Cd2Mg2SeTe3 [P3m1], +1.5% shear strain between [1-100] and [11-20] / r2SCAN (remark: without LO-TO splitting) / highest phonon wavenumber at q = 0 (without LO–TO splitting) 274 cm-1
Sn₄HfS₄Se₆ [#156] / r2SCAN+D3(BJ) (remark: without LO-TO splitting) / highest phonon wavenumber at q = 0 (without LO–TO splitting) 332 cm-1
ordered ZnS₀.₂Te₀.₈ [#160], +3.38% shear strain between [11-20] and [0001] / HSE06 (remark: without LO-TO splitting) / highest phonon wavenumber at q = 0 (without LO–TO splitting) 305 cm-1
Mn2CoGa [F-43m], +3.6% biaxial strain in the (001) plane / SevenNet-l3i5 (machine-learned potential) (remark: without LO-TO splitting) / highest phonon wavenumber at q = 0 (without LO–TO splitting) 213 cm-1
MgRuO4 [Pnc2], +0.8% biaxial strain in the (001) plane / r2SCAN (remark: without LO-TO splitting) / highest phonon wavenumber at q = 0 (without LO–TO splitting) 716 cm-1
CaFeF6 [R-3] / r2SCAN (remark: without LO-TO splitting) / highest phonon wavenumber at q = 0 (without LO–TO splitting) 589 cm-1
ThSiSe [I4/mmm], +3% shear strain between [110] and [001] / PET-MAD-S 1.6 (machine-learned potential) (remark: without LO-TO splitting) / highest phonon wavenumber at q = 0 (without LO–TO splitting) 287 cm-1
VNO₂F₆ [#65], at 3 GPa / PET-OMat-S+D3(BJ) (machine-learned potential) (remark: without LO-TO splitting) / highest phonon wavenumber at q = 0 (without LO–TO splitting) 2459 cm-1
ordered ScGa₀.₅Al₀.₅ [#225] / MACE-MPA-0 (machine-learned potential) (remark: without LO-TO splitting) / highest phonon wavenumber at q = 0 (without LO–TO splitting) 251 cm-1
chalcopyrite zinc tin arsenide, -0.8% uniaxial strain along [001] / PET-OMat-S+D3(BJ) (machine-learned potential) (remark: without LO-TO splitting) / highest phonon wavenumber at q = 0 (without LO–TO splitting) 242 cm-1
CaAl2Si2O8 [P-3] / PBEsol (remark: without LO-TO splitting) / highest phonon wavenumber at q = 0 (without LO–TO splitting) 1161 cm-1
HfZrO4 [Pmmn] / r2SCAN (remark: without LO-TO splitting) / highest phonon wavenumber at q = 0 (without LO–TO splitting) 668 cm-1
B2 PdAl, +2.4% biaxial strain in the (001) plane, other dimensions held / LDA (remark: without LO-TO splitting) / highest phonon wavenumber at q = 0 (without LO–TO splitting) 213 cm-1
ZrAuIn2 [P4/mmm] / MACE-MPA-0 (machine-learned potential) (remark: without LO-TO splitting) / highest phonon wavenumber at q = 0 (without LO–TO splitting) 180 cm-1
Fe₂BiSbO₈ [#71], +1.6% uniaxial strain along [100] / PBEsol (remark: without LO-TO splitting) / highest phonon wavenumber at q = 0 (without LO–TO splitting) 684 cm-1
ordered Mg₀.₁₂₅Zn₀.₈₇₅S₀.₁₂₅Se₀.₈₇₅ [#156] / r2SCAN (remark: without LO-TO splitting) / highest phonon wavenumber at q = 0 (without LO–TO splitting) 340 cm-1
SrReF₆ [#148] / PBEsol (remark: without LO-TO splitting) / highest phonon wavenumber at q = 0 (without LO–TO splitting) 649 cm-1
Ru3As7P5 [P1], +3% uniaxial strain along [010] / r2SCAN (remark: without LO-TO splitting) / highest phonon wavenumber at q = 0 (without LO–TO splitting) 419 cm-1
CsAg₂TlCl₄ [#10], on the lattice of CsK2TlCl4 / r2SCAN (remark: without LO-TO splitting) / highest phonon wavenumber at q = 0 (without LO–TO splitting) 256 cm-1
Ba₂Pt₃ [#166] / PBEsol (remark: without LO-TO splitting) / highest phonon wavenumber at q = 0 (without LO–TO splitting) 199 cm-1
SnGe5Se5Te [P3m1], at 1 GPa / HSE06 (remark: without LO-TO splitting) / highest phonon wavenumber at q = 0 (without LO–TO splitting) 207 cm-1
Ca₂AuZn₃ [#8] / PBEsol (remark: without LO-TO splitting) / highest phonon wavenumber at q = 0 (without LO–TO splitting) 200 cm-1
BiSI [C2/m] / HSE06+D3(BJ) (remark: without LO-TO splitting) / highest phonon wavenumber at q = 0 (without LO–TO splitting) 294 cm-1 [lab value: BiSI (Pnma): highest zone-centre phonon = 284 cm⁻¹ (film, Raman)]
rhombohedral indium oxide, -1.5% biaxial strain in the (11-20) plane / r2SCAN (remark: without LO-TO splitting) / highest phonon wavenumber at q = 0 (without LO–TO splitting) 625 cm-1 [lab value: In2O3 (R-3c): highest zone-centre phonon = 590 cm⁻¹ (the highest Raman-active mode, of Eg symmetry, at room temperature, by Raman scattering, on a powder)]
Pb8SSe6Te [Cmmm] / r2SCAN (remark: without LO-TO splitting) / highest phonon wavenumber at q = 0 (without LO–TO splitting) 172 cm-1
Zn2Sn2As3Sb [C2] / r2SCAN (remark: without LO-TO splitting) / highest phonon wavenumber at q = 0 (without LO–TO splitting) 231 cm-1
Mg₆RhIn₂ [#189] / MACE-MPA-0 (machine-learned potential) (remark: without LO-TO splitting) / highest phonon wavenumber at q = 0 (without LO–TO splitting) 228 cm-1
CsBe4P3 [P4/mmm] / r2SCAN (remark: without LO-TO splitting) / highest phonon wavenumber at q = 0 (without LO–TO splitting) 616 cm-1
CsPbInCl₆ [#149] / HSE06 (remark: without LO-TO splitting) / highest phonon wavenumber at q = 0 (without LO–TO splitting) 261 cm-1
ordered PbSi₁.₅Ge₀.₅C₂ [#119], on the lattice of Sn2Si3C4Ge / PBEsol (remark: without LO-TO splitting) / highest phonon wavenumber at q = 0 (without LO–TO splitting) 717 cm-1
Y₂CrN [#166] / HSE06 (remark: without LO-TO splitting) / highest phonon wavenumber at q = 0 (without LO–TO splitting) 364 cm-1
InAl₂P₂Sb [#8], -1.2% uniaxial strain along [100] / PBEsol (remark: without LO-TO splitting) / highest phonon wavenumber at q = 0 (without LO–TO splitting) 438 cm-1